Simulation summary

Q: What does rev-vdW-DF2 give for silicon(II) sulfide (SiS) in Pnma, no. 62?
A: The total magnetic moment per atom is 0.00 Bohr magnetons per atom.

Q: What does PBE give for Cs2CuF6 in Fm-3m, no. 225?
A: The total magnetic moment per atom is 0.11 Bohr magnetons per atom.

Q: What does r²SCAN+U give for Ca4Fe6O13 in I-43m?
A: The calculated electronic band gap is 3.63 eV.

Q: What does HSE06 give for CaCO3 in P3221?
A: The atomic volume is 12.2 Å3/atom.
When CaCO3 (R-3c) is measured, the volume is 12.25 Å³/atom (diffraction).

Task: estimate the r²SCAN result for BaSrZnWO6 in F-43m, no. 216.
Answer: atomic volume 13.0 Å3/atom

Task: estimate the r²SCAN+rVV10 result for YFe2Br in P-3m1, no. 164.
Answer: theoretical density 5.43 g/cm3, ΔE vs. competing phases 83 meV/atom, cohesive energy E_c 4.58 eV atom⁻¹ and electronic DOS g(E_F) 0.32 per eV per atom

Q: What does HSE06 with spin-orbit coupling give for BiAu3Br6 in R-3?
A: The energy gap E_g from the HSE06 hybrid functional with spin–orbit interaction is 2.14 eV, the valence-band-edge spin splitting calculated with HSE06 is 0.000 meV, the HSE06 valence-band-edge Rashba constant is 0.00 eV Å, the CB-edge spin splitting Δ_c from HSE06 is 0.000 meV, the Rashba spin-orbit coupling parameter at the bottom of the conduction band in HSE06 is 0.00 eV Å and the valley splitting at the valence band maximum (HSE06) is 0.000 meV.

Q: What does r²SCAN give for SrScCl5 in P212121?
A: The total magnetic moment per atom is 0.00 Bohr magnetons per atom.

Task: estimate the r²SCAN result for Li2LaPd2As2 in R-3m.
Answer: total magnetic moment per atom 0.00 Bohr magnetons per atom

Q: What does PBE give for Li3Ge in R-3m, no. 166?
A: The atomic volume is 15.1 Å3/atom.

Q: What does r²SCAN+rVV10 give for Mn2PtVO6 in R3, no. 146?
A: The largest atom-resolved magnetic moment is 3.88 μB, the J_s is 0.00 T and the energetic preference for ferromagnetism over the lowest-lying alternative ordering is -7 meV per magnetic atom.

Q: What does r²SCAN give for RbCu3O2 in P-3m1, no. 164?
A: The calculated derivative of the energy gap with respect to ln V is -0.72 eV, the dE_g/dP is 38.4 meV per GPa and the calculated dE_g^dir/d ln V is -0.98 eV.

Q: What does r²SCAN give for MgNiO2 in P4/mmm, no. 123?
A: The B_0 is 192 GPa.

Q: What does PBEsol+U+V (U and V by linear response) give for Ag2XeF6 in Cmce (element: Ag)?
A: The highest PBEsol+U+V on-site magnetic moment is 0.55 μB.

Q: What does a study of an altermagnet's splitting in HSE06 (with r²SCAN+rVV10's k-mesh correction) give for Fe3VS4 in Cc, no. 9 (remark: from a coarse k-mesh)?
A: The mean altermagnetic spin-splitting energy calculated with the HSE06 hybrid functional is 0.047 eV.

Q: What does PBE give for Na2MgCl4 in Pbam, no. 55?
A: The total magnetic moment per atom is 0.00 Bohr magnetons per atom.

Q: What does HSE06 give for Lu3TaO7 in Amm2, no. 38?
A: The calculated E_g^dir is 5.03 eV.

Q: What does r²SCANh give for lutetium orthotantalate (LuTaO4) in Pnna, no. 52?
A: The calculated electronic band gap is 5.65 eV.

Q: What does r²SCAN+U+rVV10 give for AgMnF5 in P-1, no. 2?
A: The formation energy per atom is -2.16 eV atom⁻¹.

Task: estimate the r²SCAN result for D019 trinickel aluminide.
Answer: formation energy per atom -0.41 eV atom⁻¹
As measured, Ni3Al (L1_2, Pm-3m) has a formation enthalpy of -0.397 eV/atom.

Task: estimate the spin-polarised G₀W₀@HSE06 (with PBE+U's spin-orbit coupling added) result for CdNi2O3 in P-3m1 (start: HSE06).
Answer: SOC-corrected G₀W₀ bandgap (HSE06 starting point) 2.64 eV, exchange splitting of the conduction band minimum from G0W0 on top of HSE06 including spin-orbit coupling 0.00 eV and HSE06+G0W0+SOC energy of the lowest empty d level relative to the conduction band minimum 1.88 eV

Q: What does HSE06 give for BiOI in P4/nmm?
A: The formation energy per atom is -0.93 eV atom⁻¹.

Q: What does r²SCAN+U give for NaMnF5 in C2/c, no. 15?
A: The total magnetic moment per atom is 0.00 Bohr magnetons per atom.

Q: What does HSE06 give for AgAuBr4 in C2/c, no. 15?
A: The calculated electronic band gap is 1.12 eV.